Q: What does HSE give for rhombohedral BiFeO3 [R3c]?
A: The calculated band gap is 3.51 eV.

Task: estimate the GW (G0W0@HSE06) result for SiGe5O12 [Cm].
Answer: calculated band gap 7.19 eV

Task: estimate the BEEF-vdW result for CoIr3Ga4 [Im-3m].
Answer: calculated band gap 0.00 eV

Q: What does mBJ give for YGaO3 [Pm-3m] (on the lattice of LaGaO3)?
A: The calculated band gap is 3.67 eV.

Q: What does HSE give for HfNb2MoC4 [C2/m] (under uniaxial strain of -1.5% in the [001] direction)?
A: The calculated band gap is 0.00 eV.

Task: estimate the HSE06+D3(BJ) result for Zr4N4AtI3 [P-1].
Answer: calculated band gap 1.96 eV

Task: estimate the HSE result for Sr4Ca2SnGeSe8 [C2/m] (under +1.2% shear between [001] and [010]).
Answer: calculated band gap 2.29 eV

Q: What does HSE06+D3(BJ) give for Sb3AsSe3 [R-3m]?
A: The calculated band gap is 0.00 eV.

Q: What does r2SCAN0 give for C20H20S2 [P-1] (0.5 GPa)?
A: The calculated band gap is 4.23 eV.

Q: What does HSE06+D3(BJ) give for C10H6N4O4 [Fmmm] (1 GPa)?
A: The calculated band gap is 3.03 eV.

Task: estimate the evGW0@PBEsol result for SrSn3Ti4O12 [Amm2] (at 4 GPa).
Answer: calculated band gap 3.18 eV

Q: What does HSE give for MgCd2Zn3S6 [P3m1] (P3m1-type order, 29% pairs of dissimilar atoms)?
A: The calculated band gap is 2.53 eV.

Q: What does HSE give for Ag4SnGeSe2Te4 [Cm]?
A: The calculated band gap is 0.55 eV.

Q: What does HSE give for Y3Lu3Al2N [Fmm2]?
A: The calculated band gap is 0.00 eV.

Q: What does HSE06+D3(BJ) give for TaPtS4 [P2/m] (2 GPa)?
A: The calculated band gap is 0.00 eV.

Q: What does r²SCAN give for CsRbK2Sr4Bi4 [I4mm] (-0.8% biaxial strain in the (001) plane)?
A: The calculated band gap is 1.09 eV.

Task: estimate the r²SCAN result for TiCoCuNi [F-43m] (with the lattice vectors of TiCoCuAl) (remark: doubtful).
Answer: calculated band gap 0.00 eV

Q: What does HSE give for Zr4Ti2WBi [Amm2]?
A: The calculated band gap is 0.00 eV.

Task: estimate the rev-vdW-DF2 result for GaBNP [C2/m].
Answer: calculated band gap 1.32 eV

Task: estimate the GGA-PBEsol result for Li2PtBr6 [Fm-3m].
Answer: calculated band gap 0.75 eV

Q: What does GGA-PBEsol give for RbTlCu2H4 [F-43m]?
A: The calculated band gap is 1.43 eV.

Task: estimate the HSE result for BeHg4Se3S2 [Imm2] (1 GPa).
Answer: calculated band gap 0.38 eV

Task: estimate the HSE result for beta-silver bismuth selenide.
Answer: calculated band gap 0.76 eV
Experiment gives AgBiSe2 (P-3m1) a band gap of 0.6 eV (at an unstated temperature).

Task: estimate the GW (G0W0@r2SCAN) result for ZnHgSSe [P3m1] ((10-10)-plane biaxial strain: -3%).
Answer: calculated band gap 1.17 eV

Q: What does optB86b-vdW give for TiNi2Ga [P4/mmm] (+1.6% biaxial strain parallel to (001), zero out-of-plane strain)?
A: The calculated band gap is 0.00 eV.

Task: estimate the GGA-PBEsol result for CaTiN2 [P3m1].
Answer: calculated band gap 1.59 eV

Task: estimate the r2SCAN0 result for SrPtTeO6 [P312].
Answer: calculated band gap 5.19 eV

Task: estimate the GGA-PBEsol result for HfZr2CoNi2Al3 [Amm2] ((001)-plane biaxial strain: -2%).
Answer: calculated band gap 0.00 eV

Task: estimate the r²SCAN result for La2Cu2AlInGa4 [Pmm2] (-0.75% biaxial strain in the (100) plane).
Answer: calculated band gap 0.00 eV

Task: estimate the r2SCAN+SOC result for TiSTe [P2/m].
Answer: calculated band gap 0.00 eV

Q: What does r²SCAN give for alpha-tungsten monoboride (uniaxial [100] strain of +4.5%, laterally clamped)?
A: The calculated band gap is 0.00 eV.
Experiment gives unstrained WB (I41/amd) a band gap of 0 eV (a metal, no gap).

Task: estimate the GGA-PBEsol result for Ba3MgTa2O9 [P-3m1].
Answer: calculated band gap 3.36 eV